Computed values

Calculations on indium(I) selenide in P3̄m1 ((112̄0) biaxial strain, ε∥ = -1.5%, ε⊥ = 0) with HSEsol yield a lowest optical phonon at the zone centre (negative if imaginary) of 87.32 cm⁻¹.
Calculations on monoclinic Ba₂BiTaO₆ ((100) biaxial strain, ε∥ = +3%, ε⊥ = 0) with hybrid DFT (HSE06) yield a calculated band gap of 3.56 eV. As measured, Ba2BiTaO6 (R-3) has a band gap of 3.2 eV (film, 40 nm, optical absorption).
With DFT-PBEsol, we obtain for Hf₂ZrN₂ in R3m a density of states within about 0.2 eV of the Fermi level of 0.686 states/eV per atom, a shear modulus (Hill average) of 43.13 GPa, a Young's modulus (Hill average) of 120.8 GPa, an elastic constant C11 of 354.2 GPa, an elastic constant C12 of 97.05 GPa and an elastic constant C13 of 134.4 GPa.
Calculations on NiAu2In in P4/mmm with hybrid DFT (HSE06) yield a density of states within about 0.2 eV of the Fermi level of 0.386 states/eV per atom and a mean Fermi velocity of 8.124 10⁵ m/s.
Calculations on rock-salt calcium oxide in Fm3̄m (-3% axial strain in the [110] direction) with DFT-PBEsol yield a lowest optical phonon at the zone centre (negative if imaginary) of 255.6 cm⁻¹.
With DFT-PBEsol, we obtain for Cu2ZnSiS4 in Pmn21 (+0.75% biaxial strain in the (001) plane) a static dielectric constant of 9.7.
With GW (G₀W₀@PBE), we obtain for Sc₂InN₃ in C2/m a calculated band gap of 1.80 eV.
Calculations on CGe₂Si₅ in I4̄2m (shear strain of +1.5% between the [110] and [001] directions) with hybrid DFT (HSE06) yield a lowest optical phonon at the zone centre (negative if imaginary) of 155.4 cm⁻¹.
With hybrid DFT (HSE06), we obtain for ordered Na₀.₅Li₀.₅SnBr₃ in R3 a mean electron effective mass of 0.84 m_e.
Calculations on NbSi₄C₅ in P3m1 with DFT-PBEsol yield a formation energy of -0.08 eV/atom.
Calculations on zirconium diselenide in Pnma with DFT (r2SCAN) (remark: without LO-TO splitting) yield a highest zone-center phonon frequency of 237 cm-1.
With EAM (force field), we obtain for cubic titanium trialuminide a lowest optical phonon at the zone centre (negative if imaginary) of 152.6 cm⁻¹.